DFT results

In experiments on Ti (Im-3m), the volume is 17.68 Å³/atom (298 K, diffraction). vdW-DF-cx gives cubic Ti (space group Im-3m, no. 229) an average volume per atom of 16.8 Å³/atom. PET-OMat-S (machine-learned potential) gives Li3Cu5 (space group P3m1) an average volume per atom of 12.6 Å³/atom. PET-OMAD-S (machine-learned potential) predicts that hexagonal AlCNbTi (space group P-6m2, no. 187) (-0.8% biaxial strain in the (0001) plane) has an average volume per atom of 13.8 Å³/atom. PET-MAD-S 1.6+D3(BJ) (machine-learned potential) gives AgH4GaO4 (space group P2/m) (at 3 GPa) an average volume per atom of 8.4 Å³/atom. In experiments on SeSn (Fm-3m), the volume is 27.27 Å³/atom (diffraction). LDA gives NaCl-type SeSn an average volume per atom of 25.7 Å³/atom. As measured, Ru (P63/mmc) has a volume of 13.57 Å³/atom (diffraction). revTPSS predicts that hcp Ru (space group P63/mmc) has an average volume per atom of 13.5 Å³/atom. Experimentally, Au (Fm-3m) has a volume of 16.96 Å³/atom (diffraction). r²SCAN predicts that face-centered cubic Au has an average volume per atom of 17.6 Å³/atom. GFN1-xTB (tight binding) predicts that orthorhombic AlB5N5P (space group Amm2, no. 38) has an average volume per atom of 10.9 Å³/atom.